First-principles data

Q: What does r²SCAN+U give for MnV₂O₆ [C2, no. 5] (remark: the magnetic order is undecided)?
A: The site magnetic moment (max.) is 3.95 μB, the μ0M is 0.28 T and the energy by which FM order is favored over the best competing order is 0.0 meV per magnetic atom.

Q: What does r²SCAN+rVV10 give for Mn₂F₇ [C2, no. 5]?
A: The site magnetic moment (max.) is 2.99 μB, the μ0M is 0.00 T and the energy by which FM order is favored over the best competing order is -2.2 meV per magnetic atom.

Task: estimate the r²SCAN result for FeNi [Pm3̄m, no. 221].
Answer: site magnetic moment (max.) 3.11 μB, μ0M 1.93 T, spin polarization ratio at the Fermi energy (absolute value) 78 % and energy by which FM order is favored over the best competing order 44 meV per magnetic atom
In experiments on Fe0.5Ni0.5 (alloy, Fm-3m), the ordered moment is 2.54 μB (single crystal, for Fe, 300 K, disordered, neutron scattering). In experiments on FeNi (Fm-3m), the saturation magnetisation is 1.6 T (300 K, saturation flux density, quasi-static).

Task: estimate the r²SCAN result for Na₂Mn₂OS₂ [I4/mmm, no. 139].
Answer: site magnetic moment (max.) 3.93 μB, μ0M 0.00 T and energy by which FM order is favored over the best competing order -155 meV per magnetic atom

Q: What does PBE0 give for monoclinic NaMnO₂?
A: The site magnetic moment (max.) is 3.29 μB, the μ0M is 0.00 T and the energy by which FM order is favored over the best competing order is -54 meV per magnetic atom.
In experiments on it, the ordered moment is 2.92 μB (for Mn, neutron powder diffraction).

Q: What does r²SCAN give for NiMnTiO4 [Imma]?
A: The site magnetic moment (max.) is 3.87 μB, the μ0M is 0.46 T and the energy by which FM order is favored over the best competing order is -59 meV per magnetic atom.

Task: estimate the r²SCAN+U result for KV₂F₆ [P4/mmm, no. 123].
Answer: site magnetic moment (max.) 1.86 μB, μ0M 0.00 T and energy by which FM order is favored over the best competing order -12 meV per magnetic atom

Q: What does r²SCAN give for VMoAs₂ [P6₃/mmc, no. 194]?
A: The site magnetic moment (max.) is 1.58 μB, the μ0M is 0.00 T, the spin polarization ratio at the Fermi energy (absolute value) is 0.0 % and the energy by which FM order is favored over the best competing order is -115 meV per magnetic atom.

Task: estimate the r²SCAN+U result for SrMnO2 [R-3m].
Answer: site magnetic moment (max.) 4.35 μB, μ0M 0.00 T and energy by which FM order is favored over the best competing order -2 meV per magnetic atom

Task: estimate the r²SCAN result for NiSeO3 [Pnma].
Answer: site magnetic moment (max.) 1.64 μB, μ0M 0.00 T and energy by which FM order is favored over the best competing order -33 meV per magnetic atom
In the lab, it shows an ordered moment of 2.11 μB (perovskite, for Ni, 2.3 K, neutron powder diffraction).

Task: estimate the PBE result for CaNiF₅ [C2/c, no. 15].
Answer: site magnetic moment (max.) 0.67 μB, μ0M 0.00 T and energy by which FM order is favored over the best competing order -93 meV per magnetic atom

Task: estimate the PBE result for La₅Sn₃Br [P6₃/mcm, no. 193].
Answer: site magnetic moment (max.) 0.22 μB, μ0M 0.07 T, spin polarization ratio at the Fermi energy (absolute value) 25 % and energy by which FM order is favored over the best competing order 7 meV per magnetic atom

Task: estimate the r²SCAN result for Co3(BO3)2 [R3c].
Answer: site magnetic moment (max.) 2.44 μB, μ0M 0.00 T and energy by which FM order is favored over the best competing order -25 meV per magnetic atom

Q: What does HSE06 give for Li₂CoBr₂Cl₂ [Cmmm, no. 65]?
A: The site magnetic moment (max.) is 2.67 μB, the μ0M is 0.00 T and the energy by which FM order is favored over the best competing order is -2 meV per magnetic atom.

Q: What does r²SCAN+rVV10 give for LaThBr [P-3m1] (remark: the magnetic order is undecided)?
A: The site magnetic moment (max.) is 0.17 μB, the μ0M is 0.09 T, the spin polarization ratio at the Fermi energy (absolute value) is 7 % and the energy by which FM order is favored over the best competing order is 0.0 meV per magnetic atom.

Q: What does r²SCAN+U give for Mn₂TeO₆ [P2₁/c, no. 14]?
A: The site magnetic moment (max.) is 3.37 μB, the μ0M is 0.96 T and the energy by which FM order is favored over the best competing order is 4 meV per magnetic atom.

Q: What does r²SCAN+rVV10 give for V₃O₇ [P2₁/m, no. 11] (remark: the magnetic order is undecided)?
A: The site magnetic moment (max.) is 0.43 μB, the μ0M is 0.10 T, the spin polarization ratio at the Fermi energy (absolute value) is 100 % and the energy by which FM order is favored over the best competing order is 2 meV per magnetic atom.

Task: estimate the r²SCAN+U+rVV10 result for RbFeCl₄ [R3̄m, no. 166].
Answer: site magnetic moment (max.) 3.94 μB, μ0M 0.00 T and energy by which FM order is favored over the best competing order -207.3 meV per magnetic atom

Q: What does r²SCAN give for KMnCl₂F₂ [C2/m, no. 12]?
A: The site magnetic moment (max.) is 3.15 μB, the μ0M is 0.00 T and the energy by which FM order is favored over the best competing order is -5 meV per magnetic atom.

Q: What does r²SCAN give for Os₂O₅ [C2/c, no. 15]?
A: The site magnetic moment (max.) is 0.74 μB, the μ0M is 0.00 T and the energy by which FM order is favored over the best competing order is -79 meV per magnetic atom.

Task: estimate the r²SCAN result for Y₂Co₃Zn₁₄ [R3̄m, no. 166].
Answer: site magnetic moment (max.) 1.52 μB, μ0M 0.00 T, spin polarization ratio at the Fermi energy (absolute value) 0.0 % and energy by which FM order is favored over the best competing order -20 meV per magnetic atom

Task: estimate the r²SCAN result for Na₃CoFeO₄ [C2, no. 5].
Answer: site magnetic moment (max.) 3.51 μB, μ0M 0.00 T and energy by which FM order is favored over the best competing order -118.2 meV per magnetic atom

Task: estimate the r²SCAN+U result for LiCoPO₄ [Pnma, no. 62].
Answer: site magnetic moment (max.) 2.62 μB, μ0M 0.00 T and energy by which FM order is favored over the best competing order -9 meV per magnetic atom
As measured, it has an ordered moment of 3.54 μB (olivine, orthorhombic, single crystal, for Co, 2 K, single-crystal neutron diffraction) and a saturation moment per atom of 0.5143 μB (olivine, orthorhombic, along b, pulsed-field magnetization).

Q: What does r²SCAN give for YCu₆O₈ [Fm3̄m, no. 225]?
A: The site magnetic moment (max.) is 0.54 μB, the μ0M is 0.06 T, the spin polarization ratio at the Fermi energy (absolute value) is 1 % and the energy by which FM order is favored over the best competing order is -48 meV per magnetic atom.

Q: What does r²SCAN give for Th₄Mn₆Ge₄C₃ [C2/m, no. 12]?
A: The site magnetic moment (max.) is 2.89 μB, the μ0M is 0.00 T, the spin polarization ratio at the Fermi energy (absolute value) is 0.0 % and the energy by which FM order is favored over the best competing order is -227 meV per magnetic atom.

Task: estimate the r²SCAN+rVV10 result for BaCrSi2O6 [I4/mmm].
Answer: site magnetic moment (max.) 2.74 μB, μ0M 0.00 T and energy by which FM order is favored over the best competing order -261 meV per magnetic atom

Task: estimate the r²SCAN result for Be₂CoMnO₄ [I4̄, no. 82].
Answer: site magnetic moment (max.) 3.82 μB, μ0M 0.32 T and energy by which FM order is favored over the best competing order -222.4 meV per magnetic atom

Q: What does r²SCAN+U give for FeGa₃O₆ [Cm, no. 8]?
A: The site magnetic moment (max.) is 3.98 μB, the μ0M is 0.00 T and the energy by which FM order is favored over the best competing order is -17 meV per magnetic atom.

Task: estimate the r²SCAN+U+rVV10 result for O3-NaVO₂.
Answer: site magnetic moment (max.) 1.51 μB and μ0M 0.00 T
Experimentally, NaVO2 (C2/m) has an ordered moment of 0.98 μB (powder, for V).

Q: What does r²SCAN+rVV10 give for Cs₂ZnCo₂Se₄ [P4₂/nnm, no. 134]?
A: The site magnetic moment (max.) is 2.29 μB, the μ0M is 0.00 T and the energy by which FM order is favored over the best competing order is -102 meV per magnetic atom.

Q: What does r²SCAN+U give for Ni₂Mn₃Ti₃O₁₂ [R3, no. 146] (remark: the magnetic order is undecided)?
A: The site magnetic moment (max.) is 4.12 μB, the μ0M is 0.62 T and the energy by which FM order is favored over the best competing order is -11 meV per magnetic atom.

Q: What does r²SCAN+U give for CoPt₃O₄ [C2/m, no. 12] (remark: the magnetic order is undecided)?
A: The site magnetic moment (max.) is 2.56 μB, the μ0M is 0.00 T, the spin polarization ratio at the Fermi energy (absolute value) is 0.0 % and the energy by which FM order is favored over the best competing order is -4 meV per magnetic atom.